Calculated properties

Task: estimate the DFT (PBE) result for yttrium dialuminide (YAl2) [Fd-3m, No. 227].
Answer: lattice constant a 7.877 Å
Experimentally, it has a = 7.863 Å (powder XRD).

Task: estimate the revPBE+D3 result for beta-HfB2O5.
Answer: lattice constant a 4.404 Å, lattice constant b 6.938 Å, lattice constant c 8.995 Å and cell angle β 90.82 degrees
Experiment gives it a = 4.384, b = 6.905, c = 8.973 Å (X-ray diffraction, on the paper's own axes).

Task: estimate the PBE+U result for chromium dichloride (CrCl2) [Pnnm, No. 58].
Answer: lattice constant a 6.374 Å, lattice constant b 7.081 Å and lattice constant c 3.501 Å
Experimentally, CrCl2 (Pnnm) has a = 6.624, b = 5.974, c = 3.488 Å (X-ray powder diffraction, on the paper's own axes).

Task: estimate the r2SCAN meta-GGA result for NbCo3 [P63mc].
Answer: lattice constant a 4.724 Å and lattice constant c 15.598 Å